How well do first-principles methods describe Pr3InO (Pm-3m)?

Lattice constant a. Calculations give 4.831 Å with GGA-PBEsol. Measurements give 4.982 Å (120 K, diffraction) and 4.96 Å (X-ray powder diffraction).

Volume. Calculations give 25.3 Å³/atom with r²SCAN, 24.93 Å³/atom with r2SCAN+rVV10, 25.58 Å³/atom with GGA-PBE, 25.4 Å³/atom with MACE-MPA-0 (machine-learned potential) and 22.56 Å³/atom with GGA-PBEsol. Measurements give 24.73 Å³/atom (120 K, diffraction).